Simulation summary

PET-MAD-S 1.6 (machine-learned potential) run on hexagonal W₃Zr₂N₅ [P-6m2, hexagonal] finished: incompressibility = 257 GPa
DFT-PBEsol run on VCr3 [Fm-3m] finished: elastic constant C44 = 83.82 GPa, VRH Poisson's ratio = 0.311, longitudinal sound velocity v_l (polycrystalline) = 7.438 km/s, v_t (polycrystal) = 3.897 km/s, Debye characteristic temperature from elastic data = 574.9 K
WC run on ScCuGe [P-62m] (remark: doubtful: it includes the strain energy of another functional's geometry) finished: formation energy from the elements = -0.7 eV/atom
DFT-PBEsol run on orthorhombic vanadium [Fddd, orthorhombic] finished: lowest zone-center optical phonon frequency (negative if imaginary) = -59.12 1/cm
DFT-r2SCAN run on AlB2-type scandium diboride finished: density of states within about 0.2 eV of the Fermi energy = 0.280 states/eV per atom, mean carrier speed at the Fermi energy = 6.309 10⁵ m/s
SOGGA run on AuGe2SiP4 [Fmm2] (remark: doubtful: it relaxed to a cell whose proportions differ from the given one's by over 8%) finished: atomic volume = 20 Å^3/atom
DFT-r2SCAN run on rhombohedral BiAg₂NaCl₆ [R3, rhombohedral] finished: ρ = 4.203 g/cm^3, average nearest-neighbor distance = 2.685 angstrom, unit-cell parameter a = 6.968 angstrom, unit-cell parameter c = 18.61 angstrom, average distance between Cl and its 4 nearest neighbours = 2.781 angstrom
MS-PBEl run on TaTiSi2As2 [P4mm] finished: atomic volume = 16 Å^3/atom
DFT-r2SCAN run on tetragonal Cu₂CoSiSe₄ [I-42m, tetragonal] (remark: not the ground state; without LO-TO splitting) finished: highest phonon wavenumber at q = 0 (without LO–TO splitting) = 392 1/cm
DFT-r2SCAN run on Cs2La2SSe3 [P3m1], -0.75% biaxial strain in the (0001) plane finished: E_strain = 0.899 meV per atom, mean in-plane stress σ_∥ (positive = tensile) = -0.546 GPa
DFT-HSE06 run on Co2In3 [P-3m1] (remark: doubtful) finished: lowest zone-center optical phonon frequency (negative if imaginary) = 82.94 1/cm
WC run on orthorhombic Ga₂SeTe₂ [Imm2, orthorhombic], at 2 GPa finished: calculated smallest valence-to-conduction band gap at the same k-point = 1.031 eV [experiment: Ga2SeTe2 (defect zincblende with ordered vacancy planes, F-43m) at ambient pressure: band gap = 1.22 eV (optical transmission and reflectance)]